crystal  symmetry  functional  remark  result  measured
CuRuFeMnTi2  P4/nmm  DFT-r2SCAN  the magnetic order is undecided  max. atomic moment 3.76 Bohr magnetons; magnetization 0.27 T; spin polarization ratio at the Fermi energy (absolute value) 14 %; magnetic energy difference ΔE = E_other − E_FM (lowest-energy other order) -93 meV per magnetic atom  -
AlLaSr  Cmcm  DFT-r2SCAN  the magnetic order is undecided  max. atomic moment 0.19 Bohr magnetons; magnetization 0.09 T; spin polarization ratio at the Fermi energy (absolute value) 34 %  -
Nb2La3Ge2  Pmma  DFT-r2SCAN  -  max. atomic moment 0.21 Bohr magnetons; magnetization 0.00 T; spin polarization ratio at the Fermi energy (absolute value) 0.00 %  -
Mn4BiCsTe3  Amm2  r²SCAN+rVV10  -  max. atomic moment 4.20 Bohr magnetons; magnetization 0.00 T; magnetic energy difference ΔE = E_other − E_FM (lowest-energy other order) -337 meV per magnetic atom  -
GaRuMn3Sb5  C2/m  r²SCAN+rVV10  the magnetic order is undecided  max. atomic moment 3.67 Bohr magnetons; magnetization 0.59 T; spin polarization ratio at the Fermi energy (absolute value) 21 %; magnetic energy difference ΔE = E_other − E_FM (lowest-energy other order) 2 meV per magnetic atom  -
chromium(II) orthosilicate (Cr2SiO4)  Fddd  DFT-r2SCAN  -  max. atomic moment 2.88 Bohr magnetons; magnetization 0.00 T; magnetic energy difference ΔE = E_other − E_FM (lowest-energy other order) -220 meV per magnetic atom  -
cobalt(II) fluoride (CoF2)  Pbca  r²SCAN+U  -  max. atomic moment 2.64 Bohr magnetons; magnetization 0.00 T; magnetic energy difference ΔE = E_other − E_FM (lowest-energy other order) -17.2 meV per magnetic atom  CoF2 (P42/mnm): ordered moment = 2.57 μB (for Co, at a low temperature)
Ir2Zn2SrBa3O12  Pn-3m  DFT-r2SCAN  -  max. atomic moment 1.12 Bohr magnetons; magnetization 0.00 T; magnetic energy difference ΔE = E_other − E_FM (lowest-energy other order) -54 meV per magnetic atom  -